{"formula": "tetragonal Rb2CuCl4·2H2O", "sg": "No. 136", "xc": "r2SCAN meta-GGA", "cell volume per atom [Å³ per atom]": 17.9, "measured": "volume 17.81 Å³/atom (diffraction)"}
{"formula": "LiMgSbO4", "sg": "Imma", "xc": "r2SCAN meta-GGA", "cell volume per atom [Å³ per atom]": 11.3}
{"formula": "CaMg14CoO16", "sg": "Pmmm", "xc": "r2SCAN+U", "cell volume per atom [Å³ per atom]": 9.7}
{"formula": "tetragonal lanthanum silver fluoride (LaAg2F8)", "sg": "No. 97", "xc": "r2SCAN meta-GGA", "cell volume per atom [Å³ per atom]": 16.0}
{"formula": "monoclinic potassium thallium cerium bromide (K2TlCeBr6)", "sg": "No. 14", "xc": "r2SCAN+U", "cell volume per atom [Å³ per atom]": 37.8}
{"formula": "rhombohedral strontium gallium nitride (Sr3GaN3)", "sg": "No. 160", "xc": "r2SCAN meta-GGA", "cell volume per atom [Å³ per atom]": 19.9, "measured": "Sr3GaN3 (P63/m): volume 19.25 Å³/atom (235 K, diffraction)"}
{"formula": "trigonal strontium neptunium iridium oxide (SrNpIrO6)", "sg": "No. 163", "xc": "r2SCAN meta-GGA", "cell volume per atom [Å³ per atom]": 15.0}
{"formula": "rhombohedral Ti2CAs", "sg": "No. 160", "xc": "r2SCAN meta-GGA", "cell volume per atom [Å³ per atom]": 13.3}
{"formula": "tetragonal aluminum sulfide (Al11S16)", "sg": "No. 115", "xc": "r2SCAN meta-GGA", "cell volume per atom [Å³ per atom]": 18.3}
{"formula": "orthorhombic intermetallic Sc6Rh5In", "sg": "No. 71", "xc": "r2SCAN meta-GGA", "cell volume per atom [Å³ per atom]": 17.5}
{"formula": "cubic nickel antimonide (NiSb3)", "sg": "No. 204", "xc": "r2SCAN meta-GGA", "cell volume per atom [Å³ per atom]": 24.2}
{"formula": "orthorhombic titanium niobium carbide (Ti2NbC3)", "sg": "No. 62", "xc": "r2SCAN meta-GGA", "cell volume per atom [Å³ per atom]": 10.5}
{"formula": "AgIrF6", "sg": "I-4m2", "xc": "r2SCAN meta-GGA", "cell volume per atom [Å³ per atom]": 15.0}
{"formula": "orthorhombic NaPaOS2", "sg": "No. 63", "xc": "r2SCAN meta-GGA", "cell volume per atom [Å³ per atom]": 20.0}
{"formula": "monoclinic lanthanum tin fluoride (LaSnF7)", "sg": "No. 4", "xc": "r2SCAN meta-GGA", "cell volume per atom [Å³ per atom]": 16.8}
{"formula": "KSr2NpCl8", "sg": "P2/m", "xc": "r2SCAN+U", "cell volume per atom [Å³ per atom]": 33.2}
{"formula": "orthorhombic intermetallic SrZn7Al5", "sg": "No. 44", "xc": "r2SCAN meta-GGA", "cell volume per atom [Å³ per atom]": 17.0}
{"formula": "orthorhombic barium yttrium copper oxide (Ba6Y3Cu9O20)", "sg": "No. 47", "xc": "r2SCAN meta-GGA", "cell volume per atom [Å³ per atom]": 13.7}
{"formula": "triclinic CsHP2O6", "sg": "No. 2", "xc": "r2SCAN meta-GGA", "cell volume per atom [Å³ per atom]": 16.0}
{"formula": "tetragonal calcium gold fluoride (CaAu2F8)", "sg": "No. 124", "xc": "r2SCAN meta-GGA", "cell volume per atom [Å³ per atom]": 16.1}
{"formula": "Sc2NbCo5Si2", "sg": "P4/mbm", "xc": "r2SCAN meta-GGA", "cell volume per atom [Å³ per atom]": 13.6}
{"formula": "orthorhombic rubidium gallium phosphide (Rb3GaP2)", "sg": "No. 72", "xc": "r2SCAN+rVV10", "cell volume per atom [Å³ per atom]": 31.4, "measured": "Rb3GaP2 (Pbca): volume 34.77 Å³/atom (diffraction)"}
{"formula": "cubic intermetallic ScZrCo2", "sg": "No. 225", "xc": "r2SCAN meta-GGA", "cell volume per atom [Å³ per atom]": 16.0}
{"formula": "monoclinic intermetallic LaY3Ru", "sg": "No. 8", "xc": "r2SCAN meta-GGA", "cell volume per atom [Å³ per atom]": 29.4}